beta-gallium nitride; vdW-DF-cx (remark: doubtful: it includes the strain energy of another functional's geometry); energy of formation -0.7 eV per atom [experimental value: GaN (P63mc): formation enthalpy -160 kJ/mol (298 K, thermochemical tables)]
hexagonal boron nitride (BN) (P-6m2); GGA-PBEsol (remark: doubtful: it includes the strain energy of another functional's geometry); energy of formation -1.3 eV per atom [experimental value: BN (phase not stated): formation enthalpy -59.97 kcal/mol, or -1.3 eV/atom (298 K, crystalline, fluorine bomb calorimetry)]
HgMgSnSe2S2 (C2); GGA-PBEsol; energy of formation -0.6 eV per atom
rhombohedral InLuO3 (R-3c); r²SCAN; energy of formation -2.7 eV per atom
Mg2Zn2S3Se (P1), P1 order with 50% unlike pairs; GGA-PBE (remark: doubtful: it relaxed to a cell whose proportions differ from the given one's by over 8%); energy of formation -1.1 eV per atom
orthorhombic lanthanum gallate (Pnma); SevenNet-0 (machine-learned potential); energy of formation -2.7 eV per atom
orthorhombic WZrPBr (Pmm2); GGA-PBE; energy of formation -0.4 eV per atom
rhombohedral Be4CdS3Se2 (R3m); GGA-PBEsol; energy of formation -0.8 eV per atom
GeBiSbTe4 (I-4m2); DFT-LDA; energy of formation 0.0 eV per atom
tetragonal ordered Ta0.5Nb0.5C (P4/mmm); GGA-PBEsol (remark: doubtful: it includes the strain energy of another functional's geometry); energy of formation -0.7 eV per atom
trigonal MnAg2N2 (P-3m1); SevenNet-l3i5 (machine-learned potential); energy of formation 0.3 eV per atom
tetragonal MoHfN (I-4m2); GGA-PBEsol; energy of formation -0.9 eV per atom
tetragonal YSc2N3 (I4/mmm); AM05 (remark: doubtful: it includes the strain energy of another functional's geometry); energy of formation -1.8 eV per atom
tetragonal CoTa2 (I4/mcm); DFT-LDA (remark: doubtful: it includes the strain energy of another functional's geometry); energy of formation -0.2 eV per atom
tetragonal ZrNbSi2O8 (I-4m2); GGA-PBE; energy of formation -2.8 eV per atom
orthorhombic BiAg3 (Pmm2); r²SCAN; energy of formation 0.1 eV per atom
trigonal ZrSn3Se8 (P-3m1); GGA-PBE (remark: doubtful: it includes the strain energy of another functional's geometry); energy of formation -0.6 eV per atom
orthorhombic ordered Zr0.75Ti0.25Se2 (Amm2); SevenNet-l3i5 (machine-learned potential) (remark: doubtful: it relaxed to a cell whose proportions differ from the given one's by over 8%); energy of formation -1.1 eV per atom
rhombohedral HfSc2BaO6 (R32); MACE-MPA-0 (machine-learned potential); energy of formation -3.3 eV per atom
Ga2AlPAs2 (I-4m2); PET-OMAD-S+D3(BJ) (machine-learned potential); energy of formation -0.3 eV per atom
trigonal ZrSi3Ge4 (P3m1); SevenNet-0 (machine-learned potential) (remark: doubtful: it relaxed to a cell whose proportions differ from the given one's by over 8%); energy of formation 0.1 eV per atom
rutile SnO2 (P42/mnm); SevenNet-0 (machine-learned potential); energy of formation -1.7 eV per atom [experimental value: formation enthalpy -580.8 kJ/mol (298 K, combustion calorimetry)]
ZnHg3S3Te (Pmm2); GGA-PBEsol; energy of formation -0.1 eV per atom
Pb2GeTe3 (P3m1); DFT-LDA (remark: doubtful: it includes the strain energy of another functional's geometry); energy of formation -0.2 eV per atom